Calculated properties

r²SCAN gives cubic CsMnF₃ a maximum magnetic moment on an individual atom of 4.27 μ_B, a μ_0M of 0.00 T and a lowest energy among non-FM spin configurations, referenced to FM of -36 meV per magnetic atom. In experiments on it, the ordered moment is 4.77 μB (for Mn, 10 K, neutron powder diffraction). r²SCAN gives CdGeAsP (I212121) a volumetric mass density of 5.07 g/cm3, a formation energy ΔE_cp relative to the most competing phases of 6 meV atom⁻¹ and an E_coh of 2.96 eV atom⁻¹. r²SCAN predicts that CuTaS3 (Cm) (no spin) has a calculated energy band gap of 0.54 eV. Experiment gives CuTaS3 (Pnma) a band gap of 1.24 eV (photoluminescence). r²SCAN gives cubic Ac₂CrH₆ (Fm3̄m) a volume per atom of 12.6 A^3/atom. PBEsol+DMFT at 600 K predicts that layered perovskite K₂MnF₄ (double counting: following, kelvin: 600) has a magnetic-ion PDOS normalized to the total DOS at the poorer DMFT gap edge (0 when the gap is absent or determined by a wide band) of 0.0 %. r²SCAN predicts that monoclinic CsSnCl₃ has a formation energy from the elements of -1.66 eV atom⁻¹. r²SCAN gives Al2SnAs2Te (R3m) (no spin) a volumetric mass density of 4.75 g/cm3, an E_coh of 3.44 eV atom⁻¹ and a DOS at E_F of 0.022 per eV per atom. GGA-PBE predicts that orthorhombic NaGd₂F₇ (Immm) has a net magnetization of 0.00 μB per atom. GGA-PBE gives Nb6C3Te5 (Cm) a formation energy from the elements of -0.49 eV atom⁻¹. HSEsol gives monoclinic CaY₂Se₄ (P2/m) a calculated energy band gap of 1.85 eV. r²SCAN+U predicts that rhombohedral KNa₂Ag₂F₅ (R3m) has a net magnetization of 0.00 μB per atom. GGA-PBE predicts that orthorhombic Hf₂Ni (Fddd) has a volumetric mass density of 12.77 g/cm3, a formation energy ΔE_cp relative to the most competing phases of 14 meV atom⁻¹, an E_coh of 6.18 eV atom⁻¹ and a DOS at E_F of 1.11 per eV per atom.